1. ZrNi2 (Fd-3m), Ti_Zr, with 25% titanium: LDA (VWN) N(E) within ~0.4 eV of E_F 1.096 states/eV per atom
2. GaAs (gallium monoarsenide), (110)-oriented surface, t_film = 8.1 Å: WC+SOC ionization potential (IP) 4.98 eV [lab value: ionisation energy = 5.56 eV ((110) face)]
3. Cu2ZnSnSTe3 (P1): rev-vdW-DF2 N(E) within ~0.4 eV of E_F 0.185 states/eV per atom
4. 2H-SiC (P63mc), As substituting for C, 1 in 24: PBEsol (remark: doubtful) net spin magnetisation per cell 0.339 μB, largest on-site spin moment 0.004 μB
5. ordered MgBr0.5Cl1.5 (Cm): PBE+D3(BJ) ε(0) 5.6
6. Zr2Pt2SeS7, sheet: PBE (remark: doubtful) electron affinity 5.24 eV
7. (110)-oriented zincblende hafnium(IV) carbide surface (F-43m), t_film = 3.5 Å: PBEsol calculated smallest direct gap 0.718 eV
8. (010)-oriented Ta3B4 surface (Immm), t_film = 6.5 Å: PBE calculated bandgap 0.00 eV
9. rhombohedral diantimony triselenide, two-dimensional (2D) nanosheet, thickness of 2 layers: LDA cleaving energy 0.31 J/m2
10. (010)-oriented In2Ga3P2As3 surface (Imm2), t_film = 4.1 Å: PBEsol specific surface energy 0.56 J/m2
11. Al4AsP3 (P-43m): PET-OMat-S (machine-learned potential) enthalpy of formation -0.59 eV atom⁻¹
12. LiTaO3 (lithium metatantalate) (Cmcm): MACE-MPA-0 (machine-learned potential) enthalpy of formation -2.71 eV atom⁻¹ [lab value: LiTaO3 (rhombohedral, R3c): formation enthalpy = -1416 kJ/mol, or -2.935 eV/atom (powder, 298 K, oxide melt solution calorimetry with thermochemical cycle)]
13. Cd2Zn4Se3Te3 (P3m1): vdW-DF-cx (remark: doubtful: it includes the strain energy of another functional's geometry) enthalpy of formation -0.40 eV atom⁻¹
14. Si2GeSn (R3m), (11-20) surface, 6.2 Å film, hydrogen-capped: r²SCAN electron affinity 3.14 eV
15. β-indium(II) selenide, two-dimensional (2D) nanosheet, thickness of 2 layers: LDA calculated bandgap 0.94 eV [lab value: InSe (P63/mmc): band gap = 1.34 eV (as the energy of the lowest free exciton, at 17 K, by optical absorption, on a single crystal)]
16. GaAl2As3 (I-4m2): PBEsol unit cell dimension a 4.015 Å, unit cell dimension c 17.01 Å, density ρ 4.220 g/cc, avg. NN distance r_NN 2.457 Å, Ga–neighbour distance averaged over the 4 closest atoms 2.457 Å